Simulation summary

copper iron selenide in P-42m, no. 111 | PBE+D3 (remark: D3 may have made this false) | volume: 20 Å³ per atom; vs observed: CuFeSe2 (P-42c): volume 21.12 Å³/atom (diffraction)
Co2MnSn in Fm-3m, no. 225 | vdW-DF-cx | volume: 13 Å³ per atom; vs observed: volume 13.57 Å³/atom (diffraction)
NaCeP2Se6 in P21/c, no. 14 | BEEF-vdW | heat of formation: -0.8 eV atom⁻¹
calcium tungstate in I41/a, no. 88 | DFT (PBE) | heat of formation: -2.7 eV atom⁻¹; vs observed: formation enthalpy -392.5 kcal/mol (298 K)
Li in Im-3m | PET-MAD, Reuss's bound at 300 K, on a structure that the potential relaxed and DFT didn't | bulk modulus K: 11 GPa; vs observed: bulk modulus 11.6 GPa (isothermal)
RbPSe6 in Pca21, on the r2SCAN+rVV10 structure | G₀W₀@r²SCAN, plus r²SCAN's shift by spin-orbit coupling | calculated lowest direct bandgap: 2.93 eV
Tl4Ta2S11 in P-1, no. 2 | r²SCANh | calculated lowest direct bandgap: 2.32 eV
Y5Pb3 in P63/mcm, no. 193 | optB86b-vdW | cell parameter a: 8.989 Å | lattice parameter c: 6.582 Å
C15 ScAl2 in Fd-3m, no. 227 | PET-OMat (a learned potential that was trained on PBE), at its own relaxed structure and not DFT's | heat of formation: -0.5 eV atom⁻¹; vs observed: formation enthalpy -141.6 kJ/mol (reaction calorimetry)
calcite-type cobalt carbonate | r2SCAN meta-GGA | shear modulus (isotropic average): 60.8 GPa | polycrystalline elastic modulus E: 159 GPa | stiffness matrix element C11: 267 GPa | stiffness matrix element C13: 86.1 GPa | stiffness matrix element C33: 162 GPa | stiffness matrix element C44: 54.8 GPa
La3CuO2S3 in Pnma, no. 62 | r2SCAN meta-GGA | crystal cohesive energy: 6.05 eV atom⁻¹
GdPt in Pnma, no. 62 | HSEsol | net spin moment: 3.6 μ_B/atom; vs observed: net moment 3.35 μB/atom (at 4.2 K, from the spontaneous magnetisation)
anglesite (lead sulfate) | r²SCAN+D3 (remark: of the electrons alone, at long wavelengths) | refractive index: 1.89 | Δn: 0.0172; vs observed: refractive index 1.89 (anglesite, at 589 nm), size of the birefringence 0.017 (anglesite, at 589 nm, gamma minus alpha)
siderite (iron carbonate) in R-3c, no. 167 | rVV10 | heat of formation: -1.3 eV atom⁻¹; vs observed: formation enthalpy -740.6 kJ/mol (298 K)
alpha-sodium antimony disulfide | r²SCAN-L | volume: 24 Å³ per atom; vs observed: NaSbS2 (P-1): volume 23.95 Å³/atom (diffraction)
TlSe-type thallium indium diselenide | AM05 | cell parameter a: 8.087 Å | lattice parameter c: 6.843 Å; vs observed: a = 8.084, c = 6.844 Å (TlSe type, 298 K, X-ray powder diffraction)
LuAu2 in I4/mmm, no. 139 | PBE+D3 | cell parameter a: 3.627 Å | lattice parameter c: 8.897 Å; vs observed: a = 3.623, c = 8.875 Å (MoSi2 type)
LuFe2O4 in R-3m, no. 166 | revPBE | volume: 13 Å³ per atom; vs observed: volume 12.34 Å³/atom (diffraction)
potassium trihydrogen selenite in Pbcn, no. 60, r2SCAN+rVV10 optimized structure | HSE06 hybrid DFT | calculated band gap: 6.1 eV; vs observed: optical gap 4.9 eV (single crystal, 298 K, approximate value, optical absorption edge)
Cs2Ba3(P2O7)2 in P212121, no. 19, r2SCAN-optimized structure | HLE17 | calculated lowest direct bandgap: 6.50 eV
antifluorite magnesium stannide | vdW-DF2 | heat of formation: -0.2 eV atom⁻¹; vs observed: formation enthalpy -74 kJ/mol (fluorite structure, relative to gray tin)
C15 ZrFe2 in Fd-3m | HSE06+D3 | volume: 15 Å³ per atom; vs observed: volume 14.83 Å³/atom (diffraction)
rhombohedral boron carbide | HSE06+D3 | calculated lowest direct bandgap: 2.53 eV; vs observed: band gap 2.09 eV (optical measurements)
L12 FePd3 in Pm-3m, no. 221 | OFR2 | Fe spin magnetic moment m_s: 3.38 μ_B | Pd spin magnetic moment m_s: 0.36 μ_B; vs observed: ordered moment 2.72 μB (Cu3Au type, for Fe, ordered state), ordered moment 0.35 μB (AuCu3 type, for Pd)
stibnite (antimony trisulfide), r2SCAN+rVV10 optimized structure | G₀W₀@r²SCAN, plus r²SCAN's shift by spin-orbit coupling | calculated lowest direct bandgap: 1.93 eV; vs observed: smallest direct gap 1.72 eV (single crystal, direct, optical absorption)
BaZnF4 in Cmc21 | BLYP | ε_s: 14
rock salt lithium chloride | PBE0 | heat of formation: -2.0 eV atom⁻¹; vs observed: formation enthalpy -408.3 kJ/mol, or -2.116 eV per atom (at 298 K)
Ru2MnGe in Fm-3m, no. 225 | B3LYP (remark: in its own antiferromagnetic order) | net spin moment: 0.0 μ_B/atom
NaB15 in Imma, no. 74 | r²SCAN0 | calculated band gap: 1.3 eV
Ta2AlC MAX phase in P63/mmc | B3LYP | cell parameter a: 3.119 Å | lattice parameter c: 13.845 Å; vs observed: a = 3.079, c = 13.854 Å (polycrystal, experiment)
Cu3SbSe3 in Pnma, no. 62 | r²SCAN0 | heat of formation: -0.3 eV atom⁻¹; vs observed: formation enthalpy -164 kJ/mol (powder, 298 K, EMF)
barite (barium sulfate) | PBE0 | heat of formation: -2.4 eV atom⁻¹; vs observed: formation enthalpy -1465 kJ/mol (298.15 K)